First-principles data

Formula, Space group, Method, ε(0), lab value
Cl6CuHoSn, R-3, r2SCAN, 9.4, -
MgS, F-43m, r²SCAN+rVV10, 6.2, "MgS (rock salt, Fm-3m): static permittivity 11"
CaO5SiTi, C2/c, r2SCAN, 74.5, "CaO5SiTi (titanite, P21/c): static permittivity 45"
PbSb2O6-type CaO6Sb2, P-31m, HSE06, 8.9, -
ilmenite-type MgO3Ti, -, r2SCAN, 17.9, "static permittivity 17 (ceramic, at 1 MHz)"
BiCsSe3Sn, P3m1, r²SCAN+rVV10, 50.0, -
Cs2SnF6, P-3m1, HSE06, 7.9, -
Br4Hf2N2Pt, C2/m, r²SCAN+D4, 10.6, -
PbClF, Pnma, HSE06, 36.6, -
Ruddlesden-Popper Sr2TiO4, I4/mmm, r2SCAN, 59.7, "static permittivity 37.4 (Ruddlesden-Popper n=1, ceramic, 300 K, dielectric measurement)"
BiClSe, Pnma, r²SCAN+rVV10, 26.0, -
Hg2O7Ta2, Fd-3m, r²SCAN+rVV10, 99.4, -
BaO3Zr, Imma, r2SCAN, 53.3, "BaO3Zr (Pm-3m): static permittivity 43 (ceramic, at 1 MHz)"
Lu4Nb2O11, R32, r2SCAN, 12.0, -
anti-Ruddlesden–Popper Bi2Ca4O, -, r2SCAN, 33.9, -
BaLi2S4Si, I-42m, r2SCAN, 8.5, -
ordered BaZr0.5Ti0.5O3, Fm-3m, r2SCAN, 130.3, -
Rb2HgS2, I4/mmm, r²SCAN+rVV10, 5.3, -
AgCd2InS4, Pmn21, r2SCAN, 9.1, -
As4KN3O6, P6/mmm, r²SCAN+rVV10, 10.1, -
K2PdAs2, Cmcm, r2SCAN, 11.9, -
NaBiSe2, R-3m, r2SCAN, 46.5, -
α-N5P3, C2/c, HSE06, 7.5, "N5P3 (amorphous): static permittivity 4.4 (film, 298 K, plasma-deposited, independent of frequency)"
Li2N2Ti, P-3m1, r2SCAN, 155.5, -
Ca2O7P2, C2/m, HSE06, 7.1, "Ca2O7P2 (α, P21/c): static permittivity 7.8 (ceramic, microwave frequency)"
rock-salt BrCu, -, r²SCAN+rVV10, 38.3, "BrCu (ZnS type, F-43m): static permittivity 8"
F3I2NaO4, C2/m, HSE06, 15.6, -
LiSSe6SiY3, P63, r²SCAN+rVV10, 16.4, -
F3LiRa, P4/nmm, HSE06, 16.1, -
jeppeite (K2O13Ti6), -, HSE06, 34.0, -
Li2PoF6, P-31m, r2SCAN, 9.6, -
M'-HoO4Ta, -, r2SCAN, 15.8, -